{"compound": "Al2NP", "space_group": "Pmc21", "system": "-4.5% uniaxial strain along [010]", "method": "r2SCAN", "cell parameter a [Å]": 3.521, "b lattice parameter [Å]": 5.769, "lattice constant c [Å]": 5.667, "mass density [g cm⁻³]": 2.855, "mean distance to the closest neighbouring atom [Å]": 2.014, "shortest bond length from N to its first coordination sphere [Å]": 1.898}
{"compound": "rhombohedral cesium hexafluoroaurate (CsAuF6)", "space_group": "R-3, rhombohedral", "method": "LDA", "theoretical direct gap Eg,dir [eV]": 2.389}
{"compound": "Ga2AlAs3", "space_group": "P3m1", "system": "+3.6% biaxial strain in the (0001) plane", "method": "GFN1-xTB (tight binding)", "elastic strain energy [meV/atom]": 21.84, "mean in-plane stress (negative in compression) [GPa]": 3.930}
{"compound": "Cs2RhClBr5", "space_group": "I4mm", "method": "PBEsol+SOC", "magnetic moment [μ_B/atom]": 0.07}
{"compound": "trigonal Ba2Au", "space_group": "P-3m1, trigonal", "method": "PBEsol", "average DOS within approximately ±0.4 eV of the Fermi level [states/eV per atom]": 0.835}
{"compound": "orthorhombic CdPbGeO4", "space_group": "Pmc21, orthorhombic", "system": "(100)-plane biaxial strain: +1.6%, cell clamped out of plane", "method": "PBEsol", "remark": "without LO-TO splitting", "highest Γ-point phonon frequency [cm⁻¹]": 488}
{"compound": "monoclinic Cs2AlVTe4", "space_group": "C2, monoclinic", "method": "r²SCAN+rVV10", "maximum spin magnetic moment on a single atom [Bohr magnetons]": 2.025, "ΔE_mix vs. C2/c CsVTe2 and C2/c CsAlTe2 [meV/atom]": 3.581}
{"compound": "trigonal Al6P5Sb", "space_group": "P3m1, trigonal", "method": "PBEsol", "minimum optical phonon frequency ω_min at the Γ point (imaginary modes negative) [cm⁻¹]": 41.41, "direction-averaged lattice contribution to the thermal conductivity at 300 K [W m-1 K-1]": 24.48, "300 K lattice thermal conductivity (LTC) transverse to the c axis [W m-1 K-1]": 32.73, "isotropic average of the lattice thermal conductivity tensor at 300 K in the absence of isotopic disorder [W m-1 K-1]": 24.58}
{"compound": "Ru4NiPd3P4", "space_group": "P-43m", "method": "SevenNet-0 (machine-learned potential)", "G_Hill [GPa]": 42.35, "Young's modulus E in the Hill approximation [GPa]": 119.6, "maximum zone-centre phonon frequency ω_max of the modelled cell [cm⁻¹]": 347.4, "ΔE_mix vs. F-43m RuPdP and F-43m RuNiP [meV/atom]": 1.473, "Poisson's ratio (Hill)": 0.413, "longitudinal acoustic velocity (polycrystalline average) [km/s]": 5.729}
{"compound": "delafossite CuInO2", "space_group": "R-3m", "system": "+3.6% shear strain between [11-20] and [1-100]", "method": "PBEsol+D3(BJ)", "minimum optical phonon frequency ω_min at the Γ point (imaginary modes negative) [cm⁻¹]": 123.5}
{"compound": "trigonal CaMgVI6", "space_group": "P312, trigonal", "method": "r²SCAN+D3(BJ)", "mean atomic volume [Å^3/atom]": 35.8}
{"compound": "monoclinic CsCl2", "space_group": "C2/m, monoclinic", "system": "with the lattice vectors of CsBr2", "method": "HSE06", "theoretical electronic band gap [eV]": 3.81}
{"compound": "Ga4P3Sb", "space_group": "I-42m", "method": "PBEsol", "mean atomic volume [Å^3/atom]": 21.9}
{"compound": "trigonal SnGeSi4", "space_group": "P3m1, trigonal", "system": "[0001] axis strained uniaxially by -1.6%", "method": "SCAN", "theoretical electronic band gap [eV]": 0.00}
{"compound": "orthorhombic Ta6Te3S", "space_group": "Amm2, orthorhombic", "method": "r²SCAN+D3(BJ)", "remark": "doubtful", "average DOS within approximately ±0.2 eV of the Fermi level [states/eV per atom]": 0.577}
{"compound": "rhombohedral Pb3ZnSe2Te2", "space_group": "R-3m, rhombohedral", "method": "HSE06", "theoretical electronic band gap [eV]": 0.43}
{"compound": "cubic Na2PdH6", "space_group": "Fm-3m, cubic", "method": "LDA", "mean atomic volume [Å^3/atom]": 9.9}
{"compound": "cubic Ba3RaF8", "space_group": "Pm-3m, cubic", "method": "r²SCAN-L", "electron band mass [m_0]": 0.51}
{"compound": "trigonal Sn3S5Te", "space_group": "P3m1, trigonal", "method": "rVV10", "formation energy from the elements [eV atom⁻¹]": -0.39}
{"compound": "monoclinic Ta4CO", "space_group": "C2/m, monoclinic", "method": "PBEsol", "bulk modulus B0 [GPa]": 265}
{"compound": "tetragonal Bi2OS2", "space_group": "P4/nmm, tetragonal", "experiment": "band gap 0.99 eV (tetragonal layered, CeOBiS2 type, powder, diffuse reflectance)", "method": "HSE06+D3(BJ)", "theoretical electronic band gap [eV]": 1.38}
{"compound": "ZrCo3B", "space_group": "Pm-3m", "method": "MACE-MPA-0 (machine-learned potential)", "remark": "without LO-TO splitting", "highest Γ-point phonon frequency [cm⁻¹]": 634}
{"compound": "rhombohedral Al4C3", "space_group": "R-3m", "system": "+5.4% shear strain between [0001] and [11-20]", "experiment": "Al4C3 (R-3m): highest zone-centre phonon 864 cm⁻¹ (the highest of six Raman-active modes, at room temperature, by Raman spectroscopy, on a powder)", "method": "PBEsol0", "remark": "without LO-TO splitting", "highest Γ-point phonon frequency [cm⁻¹]": 899}
{"compound": "NiAs-type magnesium telluride", "system": "[1-100]–[11-20] shear strain: +3%", "experiment": "unstrained MgTe (F-43m): band gap 3.5 eV (quoted in the Experimental column of Table 1)", "method": "HSE06", "theoretical electronic band gap [eV]": 1.47}